NpSi (Cmcm): calculated and measured properties

Volume
- calculated, r2SCAN: 22.47 Å³/atom
- expt.: 21.04 Å³/atom (diffraction)